compound  space group  case  method  remark  result  measured
Pb₃Mo₂Sb  Fmm2  -  HSE06 hybrid DFT  without LO-TO splitting  highest zone-center phonon frequency 208 cm-1  -
NbLa₂KO₆  C2/m  under biaxial strain of +3% in the (010) plane  Hartree-Fock  -  lowest optical phonon at the zone centre (negative if imaginary) 79.69 cm⁻¹  -
BeCuAgGeS4  I-4  -  HSE06 hybrid DFT  doubtful  mean electron effective mass 0.28 m_e  -
Mn5Al3  Im-3m  -  DFT (PBEsol)  without LO-TO splitting  highest zone-center phonon frequency 416 cm-1  -
CuCo₂Hf  P4/mmm  -  BLYP  -  net magnetic moment 0.18 μB/atom  -
YLi₂NaAs₂  P3̄m1  -  HSE06 hybrid DFT  -  volume 19.0 Å³/atom  -
Sc3MoRu4  P4/mmm  -  SevenNet-0 (machine-learned potential)  -  lowest optical phonon at the zone centre (negative if imaginary) 53.63 cm⁻¹  -
MgScNO  P4/mmm  -  HSEsol  -  theoretical smallest direct gap 1.882 eV  -
h-BN  P6₃/mmc  +1.5% uniaxial strain parallel to [11̄00]  DFT-LDA  -  energy relative to the unstrained cell 5.180 meV/atom; uniaxial stress, positive in tension 12.57 GPa  -
HfSiO₄  P6₃mc  using the TiSiO₄ cell parameters  DD-RSH-CAM  -  theoretical band gap 9.60 eV  unstrained HfSiO4 (amorphous): band gap 6.0 eV
ordered Mg₀.₂₅Hg₀.₂₅Zn₀.₅Te₀.₂₅Se₀.₇₅  Cm  -  r2SCAN meta-GGA  -  mean distance from Se to its 4 nearest neighbours 2.555 Å; mean distance from Te to its 4 nearest neighbours 2.701 Å  -
AgLiTeBr₆  R3  -  TASK  doubtful  mean electron effective mass 3.47 m_e  -
Al₃Ir₂Mn  P4/mmm  -  r2SCAN meta-GGA  -  net magnetic moment 0.46 μB/atom  -
Al₃Rh₂Mo  P4/mmm  -  PET-OMAD-S (machine-learned potential)  -  lowest optical phonon at the zone centre (negative if imaginary) 116.3 cm⁻¹  -
SrO  P6₃/mmc  initial space group P63/mmc  HSE06 hybrid DFT  -  theoretical band gap 3.93 eV  SrO (Fm-3m): band gap 5.8 eV
Ni₂LiAsP  Cmcm  -  DFT (PBEsol)  -  density of states within about 0.4 eV of the Fermi level 0.530 states/eV per atom; shear modulus (Hill average) 30.56 GPa; Young's modulus (Hill average) 83.90 GPa; highest zone-centre vibration of the computed cell 396.7 cm⁻¹; energy of mixing from LiNi2P2 and LiNi2As2 in the I4/mmm structure 8.027 meV/atom; Poisson's ratio (Hill average) 0.372  -
ordered Mg₀.₇₅Cd₀.₂₅S  Cmmm  -  DFT (PBEsol)  -  lowest optical phonon at the zone centre (negative if imaginary) 84.42 cm⁻¹; mean lattice thermal conductivity at 300 K 4.925 W/(m K); mean lattice thermal conductivity at 300 K with a single isotope of each element 4.980 W/(m K)  -
Li₆SrF₈  R3̄  -  PET-MAD-S 1.6 (machine-learned potential)  -  bulk modulus 59 GPa  -
AsO₂  C2/c  -  r2SCAN meta-GGA  -  density 5.669 g/cm³; mean distance to the nearest neighbour 1.829 Å; lattice constant a 11.40 Å; lattice constant b 4.487 Å; lattice constant c 5.030 Å; β of the conventional cell 103.1 °  -
Zr2InN  P63/mmc  -0.75% biaxial strain in the (0001) plane  r²SCAN+SOC  -  volume 17.3 Å³/atom  -
Zn₆MgO₇  Imm2  -  DFT (PBEsol)  -  hole mass (harmonic mean over directions) 0.541 m_e; shear modulus (Hill average) 40.40 GPa; Young's modulus (Hill average) 110.6 GPa; Poisson's ratio (Hill average) 0.369; longitudinal speed of sound in a polycrystal 6.048 km/s; transverse speed of sound in a polycrystal 2.755 km/s  -
CuYTe2  R3m  -  DFT-LDA  doubtful: it includes the strain energy of another functional's geometry  formation energy -0.56 eV/atom  -
ordered GaGeTe₀.₅S₀.₅  P2/m  -  TASK  -  hole mass (harmonic mean over directions) 0.227 m_e  -
Sc2Al3N5  Imm2  -  vdW-DF-cx  doubtful  hole mass (harmonic mean over directions) 4.243 m_e  -
L12 Rh₃V  -  +1.2% uniaxial strain parallel to [001]  HISS  -  volume 13.1 Å³/atom  unstrained Rh3V (Pm-3m): volume 13.66 Å³/atom (diffraction)
As₂SSe₂  R3̄m  under biaxial strain of -3% in the (0001) plane  HSE06+D3(BJ)  -  theoretical band gap 0.68 eV  unstrained As2SSe2 (amorphous): optical gap 1.94 eV
GdCa₂O₃  P3̄m1  -  r2SCAN meta-GGA  not the ground state  volume 14.0 Å³/atom  -
PtHfBa₂O₆  Fm3̄m  -  r2SCAN meta-GGA  -  volume 13.7 Å³/atom  -
ScO2  P-1  +2% uniaxial strain along [001]  r2SCAN meta-GGA  -  volume 11.0 Å³/atom  -
CuCN₂  P2₁/c  -  DFT-LDA  doubtful: it includes the strain energy of another functional's geometry  formation energy 0.19 eV/atom  -
MnFrBr₃  P6₃/mmc  -  MGGAC  not the ground state  mean electron effective mass 1.66 m_e  -
InTlFr₂I₆  Fm3̄m  -  DFT (PBEsol)  without LO-TO splitting  highest zone-center phonon frequency 131 cm-1  -